{"formula": "hexagonal MnCoGe", "xc": "vdW-DF-cx", "net magnetization [μB per atom]": 0.93, "observed": "net moment = 0.927 μB/atom"}
{"formula": "Mg₆LaTi", "sg": "P4/mmm, no. 123", "xc": "hybrid DFT (HSE06)", "remark": "not the ground state", "net magnetization [μB per atom]": 0.14}